Simulation summary

- B2 RuAl [#221]: DFT (PBE) cell parameter a 3.003 angstrom, D$_{calc}$ 7.849 g/cm3, mean NN distance 2.601 angstrom, minimum first-shell coordination distance d$_{min}$ of Al 2.601 angstrom, longest Al–X distance (X = first-shell neighbor) 2.601 angstrom [expt.: a = 2.992 Å (quoted from Fleischer et al.), density = 7.95 g/cm³ (B2)]
- SnGeS4, sheet, +2% uniaxial strain in its plane, at right angles to a shortest lattice vector: DFT (PBE) cell parameter a 3.552 angstrom, b-axis lattice constant 6.322 angstrom, mean NN distance 2.485 angstrom, thickness between the outermost atoms 2.894 angstrom, minimum first-shell coordination distance d$_{min}$ of S 2.465 angstrom, longest S–X distance (X = first-shell neighbor) 2.610 angstrom
- WTaIrPt [Pmm2], at 4 GPa: r2SCAN meta-GGA cell parameter a 2.779 angstrom, b-axis lattice constant 4.529 angstrom, unit-cell edge length c 4.886 angstrom, D$_{calc}$ 20.30 g/cm3, mean NN distance 2.751 angstrom, minimum first-shell coordination distance d$_{min}$ of Ta 2.754 angstrom
- scandium indium nitride ScInN$_2$ [#123], at 3 GPa: DFT (PBE) cell parameter a 3.236 angstrom, unit-cell edge length c 4.627 angstrom, D$_{calc}$ 6.435 g/cm3, mean NN distance 2.288 angstrom
- YScAlN3 [Imm2]: DFT (PBEsol) cell parameter a 3.142 angstrom, b-axis lattice constant 4.630 angstrom, unit-cell edge length c 9.442 angstrom, D$_{calc}$ 4.905 g/cm3, mean NN distance 2.153 angstrom
- HfSn3O8 [Cmmm], -0.5% biaxial strain in the (001) plane: DFT (PBE) cell parameter a 6.802 angstrom, b-axis lattice constant 6.822 angstrom, unit-cell edge length c 6.505 angstrom, D$_{calc}$ 7.290 g/cm3, mean NN distance 2.083 angstrom, minimum first-shell coordination distance d$_{min}$ of Sn 2.081 angstrom
- As$_4$S$_3$Se$_3$ [#8]: PBE+D3(BJ) cell parameter a 13.06 angstrom, b-axis lattice constant 3.663 angstrom, unit-cell edge length c 9.109 angstrom, D$_{calc}$ 4.849 g/cm3, mean NN distance 2.454 angstrom, ∠(a, c) of the conventional cell 95.90 degrees [expt.: As4S3Se3 (amorphous): density = 3.92 g/cm³]
- rock-salt CaO, at 4 GPa: r2SCAN meta-GGA cell parameter a 4.758 angstrom, D$_{calc}$ 3.457 g/cm3, mean NN distance 2.379 angstrom, minimum first-shell coordination distance d$_{min}$ of Ca 2.379 angstrom, longest Ca–X distance (X = first-shell neighbor) 2.379 angstrom, volume change -3.134 % [expt.: CaO (NaCl type, Fm-3m) at ambient pressure: a = 4.81 Å (273 K, regression of lattice parameter data, value at 0 C); CaO (lime, cubic, Fm-3m) at ambient pressure: density = 3.3 g/cm³]